Benchmark for CeCo9Si4 (I4/mcm)

Band gap: calculated: r²SCAN 0.00 eV; PBEsol 0.00 eV | measured: 0 eV (a metal, no gap)